DFT results

Ag3AsSe3 (R3c), at 3 GPa / r2SCAN / lattice parameter a 11.22 Å / c lattice constant 8.454 Å / crystallographic density D_x 6.868 g cm⁻³ / mean distance to the closest neighbouring atom 2.476 Å / shortest Ag–X distance (X in the first shell) 2.544 Å / longest Ag–neighbour distance in the first coordination sphere 2.814 Å [experiment: Ag3AsSe3 (R3c) at ambient pressure: a = 11.299, c = 8.759 Å (diffraction)]